DFT results

- tetragonal silver gallium selenide (space group P4̄m2, no. 115): B3LYP calculated band gap 1.18 eV; vs experiment: AgGaSe2 (I-42d): band gap 1.8 eV (powder, optical band gap)
- tetragonal TiCdMg₂ (space group P4/mmm, no. 123): LDA calculated band gap 0.00 eV
- trigonal TaNbCrMoC₂ (space group P3m1, no. 156), 1 + 1 superlattice: TPSS calculated band gap 0.00 eV
- AgCuCdSnS4 (space group I-4): revPBE0 calculated band gap 1.87 eV
- monoclinic Mg₂Hg₄S₄TeSe (space group Cm, no. 8): HSE06 calculated band gap 1.23 eV
- trigonal ordered SnZnTe₀.₅S₀.₅Se (space group P3m1, no. 156), 2 + 2 superlattice: rev-vdW-DF2 calculated band gap 0.00 eV
- monoclinic U₂SOTe₂ (space group P2₁/m, no. 11), 2 + 2 superlattice: HSE06 calculated band gap 0.19 eV
- NbMo2Al (space group P4/mmm): rev-vdW-DF2 calculated band gap 0.00 eV
- monoclinic GePoS (space group P2₁/m, no. 11): HSE06 calculated band gap 0.00 eV
- monoclinic ordered Hf₀.₅Ti₀.₅V₃ (space group P2₁/m, no. 11), 2 + 2 superlattice: HSE06 calculated band gap 0.00 eV
- orthorhombic CsAg₂IBrCl (space group Amm2, no. 38), 1 + 1 superlattice: HSE06 calculated band gap 3.32 eV
- TiCl2I2 (space group Cmmm): LDA calculated band gap 0.43 eV
- TaAs2 (space group C2/m): LAK calculated band gap 0.00 eV
- orthorhombic germanium carbide (space group Cmmm, no. 65): PBEsol calculated band gap 0.29 eV
- MnPtSe2S2 (space group P21/m), 2 + 2 superlattice: PBEsol+DMFT calculated band gap 0.25 eV
- orthorhombic ordered Li₀.₅Na₀.₅Ta₀.₅Nb₀.₅Se₃ (space group Amm2, no. 38), 2 + 2 superlattice: HSE06@PBE calculated band gap 1.79 eV
- D022 tantalum trialuminide: HSE06 calculated band gap 0.00 eV; vs experiment: band gap 0 eV (metallic, no gap)
- LuTaN2 (space group P63/mmc): r²SCAN calculated band gap 0.00 eV
- trigonal Ir₃Ge₂ (space group P3̄m1, no. 164): HSE06 calculated band gap 0.00 eV
- Te₂Se, two-dimensional (2D) nanosheet, two layers, parallel, Te over Te: HSE06+D3 (remark: doubtful: a label or description may not fit the structure that was computed) calculated band gap 0.68 eV
- trigonal Cs₂Al₂BiAsH₂ (space group P3m1, no. 156), 2 + 2 superlattice: PBEsol calculated band gap 0.00 eV
- tetragonal Rb₂LaReN₄ (space group I4̄, no. 82): HSEsol calculated band gap 2.83 eV
- tetragonal ordered MgAgAs₀.₅P₀.₅ (space group P4/nmm, no. 129), 4 + 4 superlattice: HSE06 calculated band gap 0.00 eV
- cubic W₆SnPb (space group Pm3̄, no. 200), 1 + 1 superlattice: HSE06 calculated band gap 0.00 eV
- Ga2TeSe, sheet, two layers, turned 180°, Se over a hollow: HSEsol calculated band gap 1.68 eV
- tetragonal Sc₂HfTl (space group P4/mmm, no. 123): HSE06 calculated band gap 0.00 eV
- Cd2C3 (space group C2/m): LAK calculated band gap 0.40 eV
- tetragonal RbTlK₂Cd₂O₄ (space group P4mm, no. 99), 1 + 1 superlattice: HSE03 calculated band gap 1.36 eV
- tetragonal TaOF₂ (space group P4/mmm, no. 123): PBEsol calculated band gap 0.00 eV
- cubic TiFe₄Zn (space group F4̄3m, no. 216): r²SCAN (remark: doubtful) calculated band gap 0.00 eV
- monoclinic LaBrClI (space group Pm, no. 6), 1 + 1 superlattice: DSH calculated band gap 4.77 eV
- trigonal GeIBr (space group P3̄m1, no. 164), 2 + 2 superlattice: r²SCAN50 calculated band gap 4.92 eV